Calculated properties

| compound | space group | case | method | remark | result | lab value |
|---|---|---|---|---|---|---|
| WVGeSi3 | Amm2 | - | r²SCAN | - | electron-phonon coupling constant λ 0.201; electrons' mean free path at 300 K 11.27 nm | - |
| Ag2Pt6B | Fm-3m | - | HSE06 | doubtful: it includes the strain energy of another functional's geometry | formation energy -0.17 eV per atom | - |
| barium metaniobate | P4/mmm | - | r²SCAN | - | density 5.452 g/cm³; mean distance to the nearest neighbour 2.069 Å; lattice constant a 3.969 Å; lattice constant c 8.105 Å; mean distance from the Nb site to its 6 nearest neighbours 2.004 Å | BaNb2O6 (phase not stated): density = 5.44 g/cm³ |
| BSi2Sb | I-42d | - | PET-OMAD-S (machine-learned potential) | - | shear modulus (Hill average) 57.42 GPa; Young's modulus (Hill average) 143.1 GPa; elastic constant C11 156.1 GPa; elastic constant C12 54.54 GPa; elastic constant C13 70.13 GPa; elastic constant C33 142.6 GPa | - |
| Mo4Nb | R-3m | - | PET-OMat-S (machine-learned potential) | - | volume 16.2 Å³ per atom | - |
| NbSrNO2 | I4cm | -0.5% axial strain in the [110] direction | HSE06 | - | computed band gap 2.83 eV | unstrained NbSrNO2 (alloy, I4/mcm): band gap = 1.9 eV (optical absorption edge) |
| OsNaRbO4 | I-4 | - | PBEsol | without LO-TO splitting | highest zone-center phonon 889 cm⁻¹ | - |
| LuBa2PO6 | Fm-3m | - | vdW-DF-cx | - | formation energy -3.16 eV per atom | - |
| AgTi | Pmma | - | PBEsol | - | volume 16.3 Å³ per atom | AgTi (P4/mmm): volume = 17.17 Å³/atom (diffraction) |
| Bi2Al5AsSb2 | R3m | - | HSE06 | - | computed band gap 0.56 eV | - |
| Zr3SeTe5 | P3m1 | -0.8% biaxial strain in the (0001) plane | HSE12 | - | computed band gap 0.00 eV | - |
| Li3Y2ScS3Te3 | P31m | - | DD-r2SCANH | - | computed band gap 2.73 eV | - |
| Ni5Zr | Cmmm | - | r2SCAN+SOC | - | volume 12.0 Å³ per atom | - |
| BiCuAg | C2/m | - | r²SCAN | - | lowest optical phonon at the zone centre (negative if imaginary) 42.81 cm⁻¹ | - |
| GeSi3C3Sn | Cm | +1% biaxial strain in the (010) plane | r²SCAN | - | volume 14.1 Å³ per atom | - |
| silicon diselenide | I-42d | at 6 GPa | r²SCAN | without LO-TO splitting | highest zone-center phonon 469 cm⁻¹ | SiSe2 (bulk chain structure of edge-sharing tetrahedra, Ibam) at ambient pressure: highest zone-centre phonon = 515 cm⁻¹ (Raman) |
| Ba2Te2SeS | P1 | biaxially strained by +1.2% in the (001) plane | r²SCAN | - | energy relative to the unstrained cell 1.424 meV/atom; mean in-plane stress, positive in tension 0.516 GPa | - |
| TiSi3C4 | Amm2 | +1.5% axial strain in the [010] direction | r²SCAN | - | volume 11.1 Å³ per atom | - |
| AlGaSc3N5 | R3m | - | r²SCAN | - | volume 13.0 Å³ per atom | - |
| potassium tantalate | Cmmm | - | PBEsol | - | volume 13.3 Å³ per atom | KTaO3 (Pm-3m): volume = 12.69 Å³/atom (298 K, diffraction) |
| 21R-silicon carbide | R3m | +2.4% axial strain in the [1-100] direction | r²SCAN | - | lowest optical phonon at the zone centre (negative if imaginary) 127.6 cm⁻¹; mean electronic relative permittivity 6.653; long-wavelength refractive index (mean over directions) 2.579 | unstrained SiC (phase not stated): electronic permittivity = 6.7 (table mostly at 300 K), refractive index = 2.67 (at 589 nm) |
| CrSn2 | I4/mmm | - | LDA | - | volume 17.7 Å³ per atom | CrSn2 (Fddd): volume = 19.60 Å³/atom (diffraction) |
| VHf2N3 | Immm | - | HSE06 | - | volume 11.1 Å³ per atom | - |
| infinite-layer CuCaO2 | - | biaxially strained by +1.6% in the (110) plane | PBEsol+DMFT | - | largest lasting moment of a d shell in the paramagnet 0.237 μB; largest instantaneous moment of a d shell 0.791 μB; mass enhancement of the quasiparticles 2.071 | - |
| ZrHf2Mg3O9 | Cmmm | - | PBEsol | - | formation energy -2.68 eV per atom | - |
| V4Ta2AsP5 | Cm | - | vdW-DF3-opt2 | doubtful: it includes the strain energy of another functional's geometry | formation energy -0.82 eV per atom | - |
| Cu2PbO2 | I4_1/amd | - | WC | - | formation energy -0.59 eV per atom | - |
| Ca2C | Fm-3m | - | MS2 | - | computed band gap 0.33 eV | - |
| PtNO2F6 | Cmmm | at 1.5 GPa | rVV10 | - | volume 12.3 Å³ per atom | - |
| copper germanium selenide | Cmc2_1 | - | PBEsol | - | volume 21.1 Å³ per atom | Cu2GeSe3 (Cc): volume = 21.48 Å³/atom (293 K, diffraction) |
| scandium(III) telluride | R-3c | - | PBEsol | - | volume 29.2 Å³ per atom | Sc2Te3 (Fddd): volume = 29.41 Å³/atom (298 K, diffraction) |
| SnC2N2S2 | P-1 | - | HSE06 | - | computed smallest direct gap 3.253 eV | optical gap = 3.37 eV (powder, diffuse reflectance) |